{"compound": "Pt5NiZn4 intermetallic", "space_group": "No. 123", "method": "DFT (PBEsol)", "average volume per atom [Å3/atom]": 13.8}
{"compound": "Y2WMoGe2C", "space_group": "No. 8", "system": "-1.5% uniaxial deformation along [001]", "method": "DFT (PBEsol)", "average volume per atom [Å3/atom]": 17.5}
{"compound": "AsFCl2", "space_group": "No. 8", "method": "DFT-LDA", "remark": "doubtful: it relaxed to a cell whose proportions differ from the given one's by over 8%", "average volume per atom [Å3/atom]": 22.0}
{"compound": "oP10-iron tetraboride", "system": "(001) in-plane biaxial strain of -3%", "method": "PET-OMat-S (machine-learned potential)", "average volume per atom [Å3/atom]": 6.8, "experiment": "unstrained FeB4 (Pnnm): volume 7.28 Å³/atom (diffraction)"}
{"compound": "barium nickel oxide BaNiO2", "space_group": "No. 63", "system": "(100) in-plane biaxial strain of +2.4%", "method": "DFT (PBEsol)", "average volume per atom [Å3/atom]": 15.8, "experiment": "unstrained BaNiO2 (Cmcm): volume 15.58 Å³/atom (diffraction)"}
{"compound": "C18Br6", "space_group": "No. 43", "system": "at p = 4.5 GPa", "method": "DFT-LDA", "average volume per atom [Å3/atom]": 15.1, "experiment": "C18Br6 (Fdd2) at ambient pressure: volume 19.28 Å³/atom (150 K, diffraction)"}
{"compound": "TiWNi2Si4", "space_group": "P2/m", "method": "DFT (PBEsol)", "average volume per atom [Å3/atom]": 13.0}
{"compound": "AgAlSe2", "space_group": "Cm", "method": "PET-OMat-S (machine-learned potential)", "average volume per atom [Å3/atom]": 26.0, "experiment": "AgAlSe2 (I-42d): volume 23.83 Å³/atom (diffraction)"}